Simulation summary

Task: estimate the DFT (PBE) result for ZrSnSi2O8 (P1).
Answer: volume per atom 19.1 Å³ per atom

Q: What does SCAN give for Ta (Im-3m)?
A: The density of states within about 0.4 eV of the Fermi energy is 1.250 states/eV per atom, the directionally averaged bare plasma frequency is 9.320 eV and the direction-averaged ρλ is 4.075 10⁻¹⁶ Ω m².
Experiment gives Ta (Im-3m) a plasma energy of 6.2 eV.

Task: estimate the r2SCAN+D3(BJ)+SOC result for Sb substituting for S (next to 3 W) in WNbS2Se2 (P3m1) (1 in 8).
Answer: density of states within about 0.4 eV of the Fermi energy 0.470 states/eV per atom

Q: What does DFT (PBEsol) give for InGaS3 (R3c)?
A: The C13 is 54.05 GPa, the C33 is 127.5 GPa and the C44 is 17.99 GPa.

Task: estimate the HSE06@PBE result for a 2D sheet of ZnGeBr6 (R3, #146) (thickness of 3 layers) (remark: doubtful).
Answer: CBM depth below vacuum 5.37 eV

Task: estimate the DFT (PBEsol) result for YB2C2 (P4/mbm).
Answer: bulk elastic modulus 186 GPa
In the lab, it shows a bulk modulus of 116 GPa (polycrystal).

Q: What does DFT (PBEsol) give for a neutral carbon interstitial defect (C_i) in intermetallic TiAl2 (Cmmm, #65) (calculated in a cell of 36 atoms)?
A: The largest displacement of a host atom is 0.088 Å.

Q: What does DFT (PBE) give for a neutral Te vacancy (next to 3 Bi and 3 Ge) in a sheet of GeBi2Te4 (under +3% of biaxial strain in its plane, 28-atom cell, from the pure elements)?
A: The ΔEf is 1.63 eV.

Q: What does DFT (PBEsol) give for the Si2CGe(11-20) surface (P3m1, #156) (6.8 Å thick film)?
A: The mean nearest-neighbour distance is 1.990 Å, the film thickness measured between the outermost atomic centers is 6.761 Å and the shortest interatomic distance is 1.821 Å.

Q: What does DFT (r2SCAN) give for a neutral lithium interstitial defect (Li_i) in wurtzite magnesium oxide (P63mc, #186) (48-atom supercell, O-rich conditions)?
A: The ΔEf is 2.00 eV.

Task: estimate the PBE0 result for an antimony atom occupying a selenium lattice site (Sb_Se) in Cd3Se2Te (Cmc21, #36) (site fraction 1/12).
Answer: theoretical occupied-unoccupied gap 1.044 eV, total spin moment per cell 1 Bohr magnetons and largest atomic spin magnetic moment 0.239 Bohr magnetons

Task: estimate the MACE-MPA-0 (machine-learned potential) result for CaMg2S3O12 (P63/m).
Answer: E_form -2.21 eV per atom